Calculated properties

With r2SCAN, we obtain for Cd1 Mg3 S4 (Pmm2) a theoretical band-gap energy of 3.13 eV.

With PET-MAD-S 1.6 (machine-learned potential), we obtain for PtN2 (Pa-3) a volume of 9.4 A^3/atom.

Calculations on Cs2 H6 Si1 (Fm-3m) (+2% uniaxial strain along [001], other dimensions held) with MS2 yield an E_strained − E_unstrained of -0.083 meV per atom and a σ_uniaxial (tensile > 0) of 0.559 GPa.

With r2SCAN, we obtain for Mo1 O6 Ta1 V2 (R3) (+0.8% biaxial strain in the (0001) plane) a volume of 10.8 A^3/atom.

Calculations on Cd1 Ge1 Li2 Se2 Te2 (Aem2) with PBEsol yield a ΔHf of -0.49 eV per atom.

With HSE06+D3(BJ), we obtain for F6 N1 O2 Ta1 (C2/m) a theoretical band-gap energy of 5.98 eV.

In the lab, TaCo2 (Fd-3m) shows a volume of 12.59 Å³/atom (diffraction). With PET-OMat-S (machine-learned potential), we obtain for TaCo2 (I4/mmm) a volume of 13.2 A^3/atom.

Calculations on Mn2 Mo1 N1 (P-6m2) with PET-OMat-S (machine-learned potential) yield a volume of 10.5 A^3/atom.

Calculations on Al1 Co2 Fe1 (Fm-3m) with PET-OMat-S (machine-learned potential) yield a volume of 11.5 A^3/atom.

In experiments on AgGaSe2 (I-42d), the band gap is 1.8 eV (chalcopyrite, 298 K). Calculations on chalcopyrite silver gallium diselenide with GLLB-SC yield a theoretical Eg^dir of 1.119 eV.

Calculations on Al1 Bi1 H1 Rb1 (P3m1) with HSEsol yield a volume of 27.3 A^3/atom.

Calculations on Ag1 Au1 Cs2 S2 (P-6m2) (P-6m2 order with 0% unlike pairs) with PET-MAD-S 1.6 (machine-learned potential) yield a volume of 29.2 A^3/atom.

With r2SCAN, we obtain for NaYSn2O6 (P4/mmm) a volume of 12.8 A^3/atom.

Calculations on Ir1 Ni1 Sn8 (C222) with r2SCAN yield a ΔHf of -0.08 eV per atom.

With r2SCAN, we obtain for Cl1 Mo1 O3 Rb1 (P2_1/m) a crystallographic density Dx of 3.190 g/cm3, a nearest-neighbor distance averaged over all atoms of 2.229 angstrom, an a of 6.283 angstrom, a b lattice parameter of 3.832 angstrom, a lattice constant c of 11.88 angstrom and a β (conventional cell) of 105.3 °.

With PBEsol, we obtain for Cu1 Ni1 S2 (P6_3/mmc) a crystallographic density Dx of 4.861 g/cm3, a nearest-neighbor distance averaged over all atoms of 2.157 angstrom, an a of 3.336 angstrom, a lattice constant c of 13.21 angstrom and an average Ni-site bond length (6 nearest neighbors) of 2.259 angstrom.

With r2SCAN, we obtain for Ga2 Se4 Te1 (I4/m) (+1% uniaxial strain along [001]) a conduction-band effective mass of 0.26 m₀.

With rMS-RPBEl, we obtain for Pt3SSe3Te2 (Cm) (+2% biaxial strain in the (001) plane) a theoretical band-gap energy of 0.00 eV.

With GW (G₀W₀@HSE06), we obtain for AgBC4P4 (P-43m) a theoretical Eg^dir of 5.617 eV and a 50th-percentile optical transition energy of 7.515 eV.

Calculations on Ca1 Mn2 O3 (Cmmm) (on the lattice of CaCu2O3) with PBEsol yield a DOS within ~0.2 eV of EF of 0.326 states/eV per atom, a spin polarization around the Fermi energy of -48.68 % and a maximum atom-resolved spin moment of 2.822 Bohr magnetons.

Calculations on Co1 Ge1 Hf1 Li1 (F-43m) (on the lattice of LiHfIrGe) with MACE-MPA-0 (machine-learned potential) yield a Hill shear modulus of 46.31 GPa, a polycrystalline Young's modulus (Hill) of 113.5 GPa, an elastic tensor component C11 of 99.26 GPa, an elastic tensor component C12 of 53.59 GPa, an elastic tensor component C44 of 74.09 GPa and a Poisson's ratio (Hill) of 0.225.

With PET-OMat-S (machine-learned potential), we obtain for Co2 Fe1 Si1 (Fm-3m) a volume of 11.1 A^3/atom.

Calculations on Ag1 N4 Na1 Ta2 (P1) with r2SCAN yield a directionally averaged hole effective mass (harmonic mean) of 1.360 m₀.

Calculations on Al4 Cu1 Ir1 Ni2 (R-3m) with PBEsol yield a softest optical mode frequency at q = 0 (negative if unstable) of 84.32 cm⁻¹.

Calculations on Mo3Ru2Cu3 (R32) with r2SCAN yield a volume of 13.8 A^3/atom.

With r2SCAN, we obtain for C3 Ge2 In1 N1 Si1 (Pm) a theoretical band-gap energy of 2.25 eV.

Calculations on Co2 Ir1 Pd2 (P4/n) with MACE-MPA-0 (machine-learned potential) yield a ΔHf of 0.07 eV per atom.

Calculations on Al5 Co4 Pt1 (P4/mmm) with SG4 yield a DOS within ~0.2 eV of EF of 0.355 states/eV per atom.

With rev-vdW-DF2, we obtain for As2O3 (diarsenic trioxide) (R3m) (-3% uniaxial strain along [1-100], other dimensions held) (remark: doubtful: it relaxed to a cell whose proportions differ from the given one's by over 8%) an E_strained − E_unstrained of 8.206 meV per atom and a σ_uniaxial (tensile > 0) of -4.527 GPa.

Calculations on NaHSe (P4/nmm) with rev-vdW-DF2 yield a conduction-band effective mass of 0.32 m₀.

Calculations on Br1 Cs1 O6 Pd1 (P312) with PBEsol yield a volume of 16.3 A^3/atom.

With PET-OMAD-S (machine-learned potential), we obtain for BeAs2 (C2/c) (at 12 GPa) a volume of 16.5 A^3/atom.